Calculations on AgLaSn (space group P63/mmc) with r²SCAN yield a cell volume per atom of 27.2 A^3/atom.
Calculations on orthorhombic Pd8CuAu (space group Cmmm, orthorhombic) with BEEF-vdW yield a cell volume per atom of 15.7 A^3/atom.
With r²SCAN, we obtain for orthorhombic NbMo4Si (space group Amm2, orthorhombic) (under uniaxial strain of +2% in the [001] direction) a cell volume per atom of 15.5 A^3/atom.
Calculations on rhombohedral Hf2ZnN (space group R-3m, rhombohedral) with vdW-DF-C09 yield a cell volume per atom of 15.1 A^3/atom.
Calculations on monoclinic PoSe2 (space group C2/m, monoclinic) with optPBE-vdW yield a cell volume per atom of 30.4 A^3/atom.
Calculations on cubic NaCaP (space group F-43m, cubic) with PET-OMat-S (machine-learned potential) yield a cell volume per atom of 26.0 A^3/atom.
Calculations on rhombohedral FrYSe2 (space group R-3m, rhombohedral) (under uniaxial strain of -0.8% in the [11-20] direction) with PBEsol yield a cell volume per atom of 31.9 A^3/atom.
With spline MEAM (force field), we obtain for Si (space group C2/m) (+4.5% biaxial strain in the (001) plane) a cell volume per atom of 21.5 A^3/atom. When unstrained Si (Fd-3m) is measured, the volume is 20.02 Å³/atom (298 K, diffraction).
Calculations on diamond-cubic Ge (space group Fd-3m) (at 3 GPa) with r²SCAN+D3(BJ) yield a cell volume per atom of 21.8 A^3/atom. As measured, Ge (Fd-3m) at ambient pressure has a volume of 22.64 Å³/atom (298 K, diffraction).
Calculations on TiTaHfRu3 (space group P3m1) with r²SCAN+SOC yield a cell volume per atom of 15.6 A^3/atom.
With r²SCAN, we obtain for tetragonal Zr8AlIn (space group P4/m, tetragonal) a cell volume per atom of 22.2 A^3/atom.
With r²SCAN+SOC, we obtain for tetragonal HfZr3Pd2 (space group P4mm, tetragonal) a cell volume per atom of 19.8 A^3/atom.
With PBEsol, we obtain for monoclinic Bi2Te2Se (space group P21/m, monoclinic) a cell volume per atom of 32.2 A^3/atom.
With HSEsol+SOC, we obtain for tetragonal BaCaZn (space group P4/nmm, tetragonal) a cell volume per atom of 35.7 A^3/atom.
With mBEEF, we obtain for tetragonal LaScGa2 (space group P4/mmm, tetragonal) (under uniaxial strain of -0.5% in the [001] direction) a cell volume per atom of 22.3 A^3/atom.
Calculations on TaRhIr2 (space group P4/mmm) with PBEsol yield a cell volume per atom of 14.5 A^3/atom.